Task: estimate the DFT-PBEsol result for As3 Ga3 In2 P2 [Imm2, No. 44] (+2% equibiaxial strain in (001)).
Answer: mean atomic volume 24 Å³/atom

Task: estimate the DFT-PBEsol result for Ni2 Ta1 [Cmmm, No. 65].
Answer: mean atomic volume 13 Å³/atom
In experiments on Ni2 Ta1 (I4/mmm), the volume is 13.11 Å³/atom (diffraction).

Task: estimate the DFT-r2SCAN result for Ca1 Ga1 In1 S2 Te2 [P1, No. 1] (remark: without LO-TO splitting).
Answer: maximum zone-center phonon frequency (no LO-TO splitting) 345 cm^-1

Task: estimate the SevenNet-l3i5 (machine-learned potential) result for O4 Pd1 Sr2 [Cmmm, No. 65].
Answer: mean atomic volume 17 Å³/atom

Task: estimate the TPSS result for ordered In2Se2.5S0.5 [Pm, No. 6].
Answer: calculated bandgap energy 1.0 eV

Q: What does DFT-r2SCAN give for Al1 C2 In1 Nb4 [P-6m2, No. 187]?
A: The calculated bandgap energy is 0.0 eV.

Task: estimate the DFT-PBEsol result for Hf1 Ru1 Si2 V1 [I-4m2, No. 119].
Answer: density 8.570 g/cm3, average nearest-neighbour interatomic distance 2.453 Å, lattice parameter a 3.801 Å, c-axis lattice parameter 10.37 Å and ⟨d⟩ from the V site to its 4 NNs 2.392 Å

Task: estimate the DFT-r2SCAN result for ordered In0.5Al0.5S [I4/mcm, No. 140].
Answer: elastic constant C33 132.7 GPa, elastic constant C44 27.99 GPa, Voigt-Reuss-Hill Poisson ratio ν_VRH 0.222, longitudinal sound speed in the polycrystalline material 4.576 km s⁻¹, transverse sound velocity vt of the polycrystalline aggregate 2.736 km s⁻¹ and θD from elastic constants 318.0 K

Q: What does GFN1-xTB (tight binding) give for As2 B5 P3 [R3m, No. 160]?
A: The lowest q = 0 optical phonon frequency ν_opt (minus sign if imaginary) is 110.9 cm^-1.

Task: estimate the DFT-r2SCAN result for Be1 C1 N2 [I-4m2, No. 119].
Answer: formation energy per atom -0.6 eV per atom

Q: What does HSE06+D3(BJ) give for 3R-tungsten disulfide [R3m, No. 160]?
A: The calculated minimum direct energy gap is 2.355 eV.
As measured, WS2 (R3m) has a smallest direct gap of 2.06 eV (3R, 77 K, A exciton transition energy, exciton binding not added).

Task: estimate the DFT-r2SCAN result for B2 Fe1 Mn3 [Fmm2, No. 42] (remark: without LO-TO splitting).
Answer: maximum zone-center phonon frequency (no LO-TO splitting) 633 cm^-1

Task: estimate the DFT-PBEsol result for Au1 Ba2 Co1 N1 [P4/mmm, No. 123].
Answer: elastic constant C33 252.5 GPa, elastic constant C44 20.03 GPa, Voigt-Reuss-Hill Poisson ratio ν_VRH 0.301, longitudinal sound speed in the polycrystalline material 3.729 km s⁻¹, transverse sound velocity vt of the polycrystalline aggregate 1.991 km s⁻¹ and θD from elastic constants 234.6 K

Task: estimate the DFT-r2SCAN result for Ge7 Si1 Sn4 [P3m1, No. 156] (-2% equibiaxial strain in (0001)).
Answer: lattice parameter a 4.103 Å, c-axis lattice parameter 21.12 Å, density 5.455 g/cm3, average nearest-neighbour interatomic distance 2.528 Å, minimum distance from Sn to its nearest neighbors 2.571 Å and d_max from Sn to its first coordination shell 2.726 Å

Task: estimate the PBEsol+D3 result for SrCu2O2 [I41/amd] (+2% uniaxial strain along [001]).
Answer: ΔE vs. the undeformed cell 3.118 meV per atom and uniaxial stress σ (positive in tension) 3.172 GPa

Task: estimate the rev-vdW-DF2 result for Ti2NbAl3 [Cmmm].
Answer: calculated bandgap energy 0.0 eV

Q: What does DFT-HSE06 give for Al1 Cd1 Ir1 Ti1 [F-43m, No. 216]?
A: The calculated minimum direct energy gap is 1.444 eV.

Q: What does DFT-PBEsol give for CaVZnF6 [P312] (+1.2% biaxial strain in the (0001) plane)?
A: The maximum local spin moment is 2.355 Bohr magnetons, the ΔE vs. the undeformed cell is 1.007 meV per atom and the mean in-plane stress (negative in compression) is 1.037 GPa.

Task: estimate the HSEsol result for Ca1 O8 Te1 Zr2 [Cmmm, No. 65].
Answer: transverse sound velocity vt of the polycrystalline aggregate 4.141 km s⁻¹ and θD from elastic constants 593.7 K

Task: estimate the r2SCAN+D3(BJ) result for La1 Se3 Y1 [Fdd2, No. 43].
Answer: conduction-band effective mass 0.52 m_0

Task: estimate the rVV10 result for Tl2Ga2Se3Te [R3m] (+1.6% biaxial strain in the (0001) plane) (remark: without LO-TO splitting).
Answer: maximum zone-center phonon frequency (no LO-TO splitting) 252 cm^-1

Q: What does AM05 give for Co2 Ni1 Ti1 [P4/mmm, No. 123]?
A: The density of states N(E) averaged over approximately EF ± 0.2 eV is 1.012 states/eV per atom, the Fermi velocity averaged over the Fermi surface is 2.284 10⁵ m/s, the spin polarization near EF is -42.89 % and the maximum local spin moment is 0.820 Bohr magnetons.

Q: What does DFT-HSE06 give for Cd2Pd3Si [R-3m]?
A: The density of states N(E) averaged over approximately EF ± 0.4 eV is 0.227 states/eV per atom and the ω_max(Γ) of the simulation cell is 405.0 cm^-1.

Task: estimate the DFT (LDA) result for Cd1 Hg2 Mg1 Te4 [I-4, No. 82] (remark: without LO-TO splitting).
Answer: maximum zone-center phonon frequency (no LO-TO splitting) 261 cm^-1

Q: What does DFT-HSE06 give for Cr1 Nb1 O6 Sr2 [C2/m, No. 12] (at 2 GPa) (remark: not the ground state; without LO-TO splitting)?
A: The maximum zone-center phonon frequency (no LO-TO splitting) is 868 cm^-1.

Task: estimate the MACE-MPA-0+D3(BJ) (machine-learned potential) result for Cs3BO3 (cesium orthoborate) [P63/m, No. 176].
Answer: lowest q = 0 optical phonon frequency ν_opt (minus sign if imaginary) 42.85 cm^-1

Q: What does DFT-HSE06 give for Ga2 In1 P3 [Cmc21, No. 36] (+2.4% equibiaxial strain in (100))?
A: The calculated bandgap energy is 1.7 eV.

Q: What does MACE-MPA-0 (machine-learned potential) give for Hf3TiIr4 [Imm2] (-0.5% biaxial strain in the (100) plane)?
A: The ΔE vs. the undeformed cell is 0.806 meV per atom and the mean in-plane stress (negative in compression) is -1.525 GPa.

Task: estimate the PET-MAD-S 1.6 (machine-learned potential) result for Cu1 Hf1 Ir1 [Cmcm, No. 63] (remark: without LO-TO splitting).
Answer: maximum zone-center phonon frequency (no LO-TO splitting) 233 cm^-1

Task: estimate the LMBJ result for AgZn2AlS2O2 [Fmm2].
Answer: conduction-band effective mass 0.33 m_0

Q: What does WC give for D019 Fe3Sn [P63/mmc, No. 194]?
A: The density of states N(E) averaged over approximately EF ± 0.2 eV is 0.658 states/eV per atom, the spin polarization near EF is -2.85 % and the maximum local spin moment is 2.361 Bohr magnetons.
As measured, it has an ordered moment of 2.27 μB (D0_19, for Fe, 77 K).

Task: estimate the N12 result for Li1 Mg1 Pt1 Sb1 [F-43m, No. 216].
Answer: density of states N(E) averaged over approximately EF ± 0.2 eV 0.154 states/eV per atom and Fermi velocity averaged over the Fermi surface 6.267 10⁵ m/s